We ran GGA-PBEsol on KLuSe2 in P-3m1 (-2% biaxial strain in the (10-10) plane) and found that its calculated smallest direct gap is 2.289 eV.

We ran HSE12s on Li₂BeSnSe₄ in I-4 and found that its calculated smallest direct gap is 2.890 eV.

When Ga2AlB2N5 in Imm2 (at 2 GPa) is calculated with HISS, the calculated smallest direct gap is 4.970 eV.

We ran PBEsol+D3(BJ) on K₂TeBr₃Cl₃ in Cm and found that its calculated smallest direct gap is 2.369 eV.

When ordered In₀.₂₅Al₀.₇₅P₀.₂₅As₀.₇₅ in P3m1 is calculated with r2SCAN+SOC, the calculated smallest direct gap is 1.474 eV.

When MgCdZnS3 in Cm is calculated with HSEsol, the calculated smallest direct gap is 2.988 eV.

When Cs2ZrBr6 (Fm-3m) is measured, the optical gap is 3.76 eV (nanostructure, UV-visible absorption onset). We ran GW (G0W0@r2SCAN) on vacancy-ordered double perovskite cesium zirconium bromide in Fm-3m and found that its calculated smallest direct gap is 5.209 eV.

We ran HSE on ordered LiBeP₀.₅As₀.₅ in P4mm and found that its calculated smallest direct gap is 2.120 eV.

Measurements on unstrained BiFeO3 (perovskite, R3c) find an ordered moment of 3.7 μB (for Fe, neutron diffraction). We ran DD-PBE0 on rhombohedral bismuth ferrite in R3c (-1.5% strain applied along the [0001] axis) and found that its calculated smallest direct gap is 2.005 eV and its largest spin moment on one atom is 3.879 μB.

When Na₄HgSb₂ in R-3m is calculated with GGA-PBEsol, the calculated smallest direct gap is 0.843 eV.

When In2GeBr2I2 in C2/m is calculated with HSE, the calculated smallest direct gap is 1.647 eV.

We ran HSE12s on RaAuOF in P4/nmm and found that its calculated smallest direct gap is 0.772 eV and its hole mass (harmonic mean over directions) is 0.956 m_e.

When CdHfN₂ in R-3m (ε_biax = -1.6% in the (0001) plane) is calculated with HSE12, the calculated smallest direct gap is 3.729 eV, the energy relative to the unstrained cell is 10.45 meV/atom and the mean in-plane stress, positive in tension is -8.279 GPa.

We ran GGA-PBEsol on Pb4CdSTe4 in R-3m (+1.6% biaxial strain in the (0001) plane, other dimensions held) and found that its calculated smallest direct gap is 0.576 eV.

When ordered Al₀.₅Ga₁.₅Te₃ in P1 is calculated with rSCAN, the calculated smallest direct gap is 1.054 eV.

We ran RS-DDH on SnPbSi₂O₈ in Cmm2 and found that its calculated smallest direct gap is 3.137 eV.

When Ca₂TeI₂ in R-3m (at the lattice parameters of Sr₂TeI₂) is calculated with HSE, the calculated smallest direct gap is 4.101 eV.

We ran HSE on gahnite (zinc aluminate) and found that its calculated smallest direct gap is 5.991 eV.

When InAl₂N₃ in Cc (at the lattice parameters of GaAl₂N₃) is calculated with HISS, the calculated smallest direct gap is 4.808 eV.

In the lab, MoSe2 (P63/mmc) shows a smallest direct gap of 1.47 eV (single crystal, optical absorption). We ran GW (G0W0@HSE06) on 3R-molybdenum diselenide and found that its calculated smallest direct gap is 2.092 eV.

We ran B3PW91 on MgCdSn2Sb4 in I-4 and found that its calculated smallest direct gap is 0.796 eV.

We ran HSE on marcasite-type ruthenium diarsenide (+2% strain applied along the [001] axis) and found that its calculated smallest direct gap is 1.521 eV.

We ran ωB97X on Mg₂GeS₄ in Fd-3m and found that its calculated smallest direct gap is 5.945 eV.

When K₂PbI₄ in C2/m (at the lattice parameters of Rb₂PbI₄) is calculated with MN12-SX, the calculated smallest direct gap is 3.276 eV.

We ran LC-ωPBE on Li4H2O2BrCl in Pm and found that its calculated smallest direct gap is 10.48 eV.

Experimentally, Zn2SiO4 (willemite, R-3) has a band gap of 5.4 eV. When zinc silicate in I-42m is calculated with mBEEF, the calculated smallest direct gap is 4.011 eV.

In experiments on SnO (P4/nmm), the smallest direct gap is 2.27 eV. When tin monoxide in Pmn2₁ is calculated with DD-r2SCANH, the calculated smallest direct gap is 3.214 eV.

We ran WC on ordered KNa₀.₅Li₀.₅S₀.₅Se₀.₅ in Pmm2 (ε_biax = +0.5% in the (100) plane) and found that its calculated smallest direct gap is 2.490 eV.

When LaBN2 in R-3m (-1.5% biaxial strain in the (10-10) plane) is calculated with vdW-DF-C09, the calculated smallest direct gap is 3.088 eV.

We ran HSE06+D3(BJ) on Ca₃Sb₂S₄Te₂ in R-3m (ε_biax = -0.75% in the (0001) plane) and found that its calculated smallest direct gap is 1.477 eV, its energy relative to the unstrained cell is 0.948 meV/atom and its mean in-plane stress, positive in tension is -0.825 GPa.

We ran DD-r2SCANH on Rb2PtF6 in Fm-3m and found that its calculated smallest direct gap is 8.556 eV.

We ran DD-RSH-CAM on LiAgAl₂Se₄ in I-42m (sheared by +5.4% between the [110] and [001] axes) and found that its calculated smallest direct gap is 3.133 eV.